r2SCAN+rVV10 with independent particles and HSE06's gap, at 589 nm gives SnBrCl [Pnma] a birefringence Δn at 589 nm for a photon energy below the direct gap of 0.112 and a real part of the refractive index at 589 nm (provided the direct gap exceeds the photon energy) of 2.47. GGA-PBEsol predicts that NiCuSn2 [P63/mmc] has a line resistivity at 8 nm linewidth and 300 K (square cross-section) of 18.6 micro-ohm cm. r2SCAN+rVV10 with independent particles and HSE06's gap, where absorption reaches 1 per μm gives SbTeI [C2/m] (remark: by direct transitions alone, 0.47 eV above the indirect gap) an optical absorption edge taken at α = 1 μm⁻¹ of 1.67 eV. r2SCAN+rVV10 gives Na4BaBi2 [R3m] a magnetization M of 0.00 μB per atom. r2SCAN meta-GGA gives C15 ZrFe2 [Fd-3m] a maximum on-site magnetic moment of 2.51 Bohr magnetons, a magnetisation μ_0M of 0.93 T, an unsigned degree of spin polarisation at E_F of 11 % and an energy advantage of parallel spin alignment over the best alternative arrangement of 101 meV per magnetic atom. As measured, it has an ordered moment of 1.56 μB (MgCu2 type, for Fe) and a saturation moment per atom of 1.047 μB (4.2 K, saturation magnetization). r2SCAN meta-GGA predicts that shandite-type Pd3Tl2S2 has a magnetization M of 0.00 μB per atom. r2SCAN meta-GGA gives LiZnI7 [P1] a ρ_calc of 4.26 g/cc and an atomisation energy per atom of 1.83 eV atom⁻¹. r2SCAN meta-GGA gives Li2CaPd2O4 [C2/m] a ρ_calc of 5.30 g/cc, an energy relative to the most stable decomposition products of 56 meV atom⁻¹ and an atomisation energy per atom of 4.41 eV atom⁻¹.